Computed values

crystal; symmetry; case; method; remark; result; observed
Fe3Co2; Fmmm; -; EAM (force field); -; atomic volume 11.4 A^3/atom; -
LaInF6; Fm-3m; +2% biaxial strain in the (001) plane, other dimensions held; DFT-PBEsol; without LO-TO splitting; highest optical phonon frequency at Γ 545 1/cm; -
Ge2N2O; Imm2; +1.6% isotropic strain within the (001) plane; DFT (LDA); -; calculated smallest direct gap 2.908 eV; -
ordered FrRb0.5K1.5H3; Cm; -; DFT-PBEsol; doubtful; electron band mass 0.42 m_e; -
CaCo2O6; P-31m; -; DFT-PBEsol; -; "DOS within ~0.2 eV of EF 0.550 states/eV per atom; spin polarization P close to the Fermi level -93.78 %; largest single-site spin moment (m_max) 1.118 μ_B"; -
Zn2TaN3; Cmc2_1; -; DFT-HSE06; -; calculated energy band gap 3.49 eV; Zn2TaN3 (alloy, P63mc): band gap = 2.4 eV (film, UV-Vis absorption)
BaAlCu2; R3m; -; DFT-r2SCAN; -; "in-plane ρλ product 10.38 10⁻¹⁶ Ω m²; c-axis resistivity–mean free path product 39.59 10⁻¹⁶ Ω m²"; -
CaRhGe3; I4mm; -; DFT-HSE06; doubtful: it includes the strain energy of another functional's geometry; enthalpy of formation -0.60 eV atom⁻¹; -
NbSi3C3Sn; Pm; -; DFT-r2SCAN; -; DOS within ~0.2 eV of EF 0.316 states/eV per atom; -
CsRbNaAlH6; F-43m; +1% isotropic strain within the (001) plane; DFT-r2SCAN; -; static dielectric constant 8.5; -
CuInSiSe4; I-4; -; PET-MAD-S 1.6 (machine-learned potential); -; B0 38 GPa; -
ordered CdSn0.5Ge0.5N2; I-4; -; B3LYP; -; lowest optical-branch frequency at the BZ center (negative for an imaginary mode) 115.2 1/cm; -
Ag5In; P-6m2; -; PET-MAD-S 1.6 (machine-learned potential); -; "isotropic shear modulus μ (Hill approximation) 26.16 GPa; Young's modulus E in the Hill approximation 69.93 GPa; C11 102.6 GPa; C12 62.41 GPa; C13 46.38 GPa; C33 125.9 GPa"; -
Rb2ZrClI4Br; I4mm; -; B3PW91; -; calculated energy band gap 3.18 eV; -
Ga2AlPAs2; Cm; -; SOGGA11; -; calculated smallest direct gap 1.236 eV; -
CaAlSi; Imma; -; DFT-PBEsol; -; atomic volume 19.0 A^3/atom; -